Simulation summary

[WC] Be3LaYAs4 [P-6m2]: volume = 22.3 Å³/atom
[EAM (force field)] Mo (molybdenum): volume = 15.6 Å³/atom; vs experimental value: volume 15.59 Å³/atom (diffraction)